According to r2SCAN+SOC, a tantalum atom occupying a titanium lattice site (TaTi) in ordered Hf₀.₆Ti₀.₄C (space group C2/m) (1 in 6) (remark: doubtful: it includes the strain energy of another functional's geometry) has a substitutional energy of -0.11 eV.
At the HSE06 level, the (010) surface of SiW₂ (space group Fddd) (8.4 Å film) (remark: doubtful: it includes the strain energy of another functional's geometry) shows a specific surface energy of 2.90 J/m2.
According to PET-MAD-S 1.6 (machine-learned potential), a neutral Cu vacancy in LaCu4In (space group F-43m) (24-atom cell, from the pure elements) has an energy of formation of 0.83 eV.
At the r2SCAN-L level, neutral antisite gallium on the magnesium sublattice (GaMg) in GaMg₂Pt₉ (space group P4/mmm) (24-atom cell) shows a near-Fermi-level density of states (DOS, window half-width ≈ 0.4 eV) of 0.703 states/eV per atom.
At the SevenNet-0 (machine-learned potential) level, Cu₆GeSc₂ (space group C2/m) (remark: doubtful: it relaxed to a cell whose proportions differ from the given one's by over 8%) shows a mean atomic volume of 14.6 A^3/atom.
At the r2SCAN level, a neutral Ar interstitial in Y6P5As (space group C2/m) (36-atom cell, from the pure elements) shows an energy of formation of 6.66 eV.
At the PBEsol level, Hf₂O₂TiZr (space group C2/m) shows a near-Fermi-level density of states (DOS, window half-width ≈ 0.4 eV) of 0.365 states/eV per atom and a mixing enthalpy with respect to P2/m HfTiO and P2/m HfZrO of 28.52 meV per atom.
As measured, Co2SiTi (Fm-3m) has a = 5.733 Å (L2_1 Heusler, 300 K). At the r2SCAN level, L21 Co₂SiTi shows a unit-cell parameter a of 5.714 Å, a mass per unit volume of 6.901 g/cm³, an average distance from each atom to its closest neighbor of 2.474 Å and a shortest nearest-neighbor distance of 2.474 Å.
According to HSE06, Mo₂RhV₃ (space group P4/mmm) has a near-Fermi-level density of states (DOS, window half-width ≈ 0.2 eV) of 0.479 states/eV per atom.
According to PET-MAD-S 1.6 (machine-learned potential), Au₄BaPd₂ (space group I4/mmm) has an enthalpy of formation of -0.39 eV atom⁻¹.
According to BLYP, Hf2Zn2Ga (space group P4/mbm) has a near-Fermi-level density of states (DOS, window half-width ≈ 0.2 eV) of 0.486 states/eV per atom.
At the SevenNet-l3i5 (machine-learned potential) level, the (010) surface of Ag₅Au₆Sn (space group C2/m) (8.7 Å film) shows a specific surface energy of 0.80 J/m2.
At the PBEsol+SOC level, a (101)-oriented slab of IrNb (about 9 Å thick, with V for the outermost Nb) shows a magnetization M of 0.24 Bohr magnetons per atom.
At the r2SCAN+D3(BJ) level, Hf₄SSe₉Ta (space group P1) shows a unit-cell parameter a of 3.676 Å, a lattice constant b of 7.208 Å and a lattice constant c of 14.16 Å.
According to PBEsol, the (100) surface of HgZn4S4Se (space group Imm2) (3.9 Å film) has an ionisation energy of 5.66 eV.
According to SOGGA, the (101̄0) surface of Sc₃Si₂Zn₄ (space group P6̄2m) (22.2 Å film) (remark: doubtful: it includes the strain energy of another functional's geometry) has a specific surface energy of 1.83 J/m2.
At the r2SCAN level, Co₂MgZr (space group Fm3̄m) shows a mean atomic volume of 14.4 A^3/atom.
Measurements on CeRh2Si2 (I4/mmm) find an ordered moment of 1.4 μB (tetragonal, for Ce, quoted from earlier experiment). At the PBEsol level, CeRh₂Si₂ (space group I4/mmm) shows a maximum local spin moment of 0.336 Bohr magnetons, a near-Fermi-level density of states (DOS, window half-width ≈ 0.4 eV) of 1.681 states/eV per atom and a spin polarisation near the Fermi level of 26.41 %.
According to r2SCAN, Ge substituting for Sb in Y8Sb3Te4S (space group R-3m) (1 in 6) has a unit-cell parameter a of 8.581 Å, a lattice constant c of 21.33 Å, an average of the 6 shortest interatomic distances from the doping site of 2.857 Å and a volume change per atom of -0.805 %.
According to PBEsol, YNbSn (space group P4/nmm) has an enthalpy of formation of -0.51 eV atom⁻¹.
According to r2SCAN, the (100) surface of Sr2ZnWO6 (space group I4/m) (5.5 Å film) has a specific surface energy of 1.00 J/m2.
At the PBEsol level, Ag₃AuTi₄Zn₈ (space group I4/mmm) shows an enthalpy of formation of -0.10 eV atom⁻¹.
According to vdW-DF, O₄ScTa (space group P2₁/c) has a computed largest Eg near the Fermi energy of 2.656 eV and a computed ε(lowest unoccupied) − ε(highest occupied) of 2.656 eV.
According to LDA, the (100) surface of GeO₈SrV₂ (space group C2/m) (12.6 Å film) (remark: doubtful: it includes the strain energy of another functional's geometry) has a specific surface energy of 1.93 J/m2.
At the r2SCAN+rVV10 level, the (101̄0) surface of CoGeNi (space group P6̄2m) (22.8 Å film) shows a work function Φ of 4.73 eV.
At the PET-OMat-S (machine-learned potential) level, Au₇Pd₅ (space group C2/m) shows a bulk modulus K of 150 GPa.
According to HISS, the (001) surface of Au₄Cu₄Ge (space group I4/mmm) (5.7 Å film) has a work function Φ of 4.61 eV.
According to r2SCAN+D3(BJ)-ATM, the (11-20) surface of InAl4AsSb4 (space group R3m) (6.5 Å film) has a computed lowest direct band-gap energy E_dir of 0.512 eV.
According to HSE06, Ir substituting for Ru in CsCl-type RuSi (space group Pm-3m) (1 in 16) has a near-Fermi-level density of states (DOS, window half-width ≈ 0.4 eV) of 0.115 states/eV per atom.
According to r2SCAN, a germanium atom occupying a titanium lattice site (GeTi) in L12 Co₃Ti (12.5% Ge) (remark: doubtful) has a unit-cell parameter a of 3.583 Å, an average of the 12 shortest interatomic distances from the doping site of 2.512 Å and a volume change per atom of -0.371 %.
According to rev-vdW-DF2, an atomically thin sheet of At₂CLu₂ (space group P3̄m1) (3 layers) has a computed Eg of 0.00 eV.
At the HSE06 level, the (100) surface of Ag₂AlBSe₄ (space group I4̄) (5.8 Å film) shows an ionisation energy of 6.44 eV.